Calculated properties

Formula & Symmetry & System & experiment & Method & Remark & Result \\
\hline
Mg2BN2I & C2/c & - & - & hybrid DFT (HSE06) & - & theoretical minimum direct band gap 4.617 eV \\
CuRuHf$_2$ & Fm$\bar{3}$m & - & - & DFT (LDA) & - & volume per atom 16.1 Å³ per atom \\
tetragonal rutile SnO$_2$ & - & +1.5% biaxial strain in the (100) plane, other dimensions held & - & hybrid DFT (HSE06) & - & average nearest-neighbour interatomic distance 2.080 angstrom; smallest first-neighbour distance of oxygen 2.080 angstrom; longest O–neighbour distance in the first coordination sphere 2.081 angstrom \\
ordered Si$_{0.4}$Ge$_{0.6}$ & Imma & - & - & DFT (PBEsol) & - & E$_f$ 0.02 eV/atom \\
Si6CSn2Ge3 & C2 & +1.6% biaxial strain in the (001) plane, other dimensions held & - & DFT (r2SCAN) & - & strain energy 6.746 meV/atom; mean in-plane stress σ$_∥$ (positive = tensile) 3.147 GPa \\
scheelite WSrO$_4$ & I4$_1$/a & - & bulk modulus = 64 GPa & PET-OMAD-S (machine-learned potential) & - & B$_0$ 70 GPa \\
Al$_5$Co$_4$Ru & P4/mmm & - & - & MACE-MPA-0 (machine-learned potential) & - & E$_f$ -0.61 eV/atom \\
AuCuK$_2$O$_4$ & Amm2 & - & - & DFT (PBEsol) & - & theoretical E$_g$ 0.50 eV \\
In$_4$AuPdSc$_6$ & I4/mmm & - & - & DFT (r2SCAN) & - & ρ 6.736 g/cm3; average nearest-neighbour interatomic distance 2.992 angstrom; Pd-site bond length averaged over the 8 nearest neighbours 2.878 angstrom \\
Ca$_2$SiO$_4$ & P2$_1$/m & - & Ca2SiO4 (P21/c): bulk modulus = 103 GPa (powder) & rigid-ion Morse (force field) & doubtful & B$_0$ 102 GPa \\
NiMo & Pmma & on the lattice of MoIr & - & MACE-MPA-0 (machine-learned potential) & without LO-TO splitting & maximum zone-center phonon frequency (no LO-TO splitting) 150 cm^-1 \\
Pd$_3$Sr$_2$ & Immm & - & - & DFT (PBEsol) & - & E$_f$ -0.57 eV/atom \\
TiHfN$_2$O & I4mm & - & - & MS0 & doubtful & hole conductivity effective mass (directional harmonic mean) 0.544 m_e \\
Ag$_2$SrS$_2$ & I4$_1$/amd & +2% uniaxial strain along [110] & - & PET-OMat-S (machine-learned potential) & - & strain energy 0.946 meV/atom; uniaxial stress (+ tensile, − compressive) 0.611 GPa \\
ordered CdSnAs$_{0.5}$Sb$_{1.5}$ & C2 & -1.5% uniaxial strain along [100] & - & B3LYP+SOC & - & volume per atom 34.8 Å³ per atom \\
TiIn3N4 & Pm & - & - & PET-OMAD-S (machine-learned potential) & - & B$_0$ 133 GPa \\